crystal & space group & case & experiment & theory & remark & result \\
\hline
ScBiO$_2$Se & Cmcm & - & - & MACE-MPA-0 (machine-learned potential) & - & formation energy -2.01 eV/atom \\
MnCoNi2B2 & Fmm2 & (110) surface, 5.4 Å film & - & DFT (PBEsol) & - & density of states within about 0.2 eV of the Fermi energy 0.741 states/eV per atom; spin polarisation in the vicinity of the Fermi level -1.35 %; maximum local spin moment 3.247 Bohr magnetons \\
GaAl$_2$Sb$_3$ & P3m1 & neutral V$_\text{Al}$ (site 2 of 2), 24-atom cell, μ$_i$ = μ$_i$(pure element) & - & r2SCAN meta-GGA & doubtful & E$_f$ 2.64 eV \\
Sn3S2Se4 & P3m1 & Hf substituting for Sn (site 3 of 3), 1 in 12 & - & rev-vdW-DF2 & doubtful: it includes the strain energy of another functional's geometry & substitution energy -2.48 eV \\
α-lithium aluminium oxide & R$\bar{3}$m & - & a = 2.801, c = 14.214 Å (α, NaHF2 type), density = 3.41 g/cm³ (α) & DFT (PBE) & - & cell parameter a 2.820 angstrom; unit-cell edge length c 14.32 angstrom; theoretical density 3.329 g/cc; mean nearest-neighbour distance 1.974 angstrom; minimum nearest-neighbour distance 1.925 angstrom \\
beta-tin Si & I41/amd & Pb substituting for Si, 1 in 32 & - & DFT (PBEsol) & - & cell parameter a 4.792 angstrom; unit-cell edge length c 2.732 angstrom; average of the 6 shortest interatomic distances from the doping site 2.853 angstrom; change in cell volume per atom 3.905 % \\
Rb$_3$TaO$_8$ & I$\bar{4}$2m & - & - & DFT-LDA & - & G$_{VRH}$ 18.26 GPa; E$_{VRH}$ 48.05 GPa; elastic stiffness c11 96.15 GPa; elastic stiffness c12 35.23 GPa; elastic stiffness c13 19.75 GPa; elastic stiffness c33 62.73 GPa \\
MgO2 & R-3m & Sc substituting for Mg, 1 in 8 & MgO2 (Pa-3): optical gap = 4.41 eV (nanostructure, UV-Vis absorption) & DFT (PBE) & - & theoretical widest DOS gap near the Fermi level E$_F$ 1.568 eV; theoretical ε(lowest unoccupied) − ε(highest occupied) 0.000 eV \\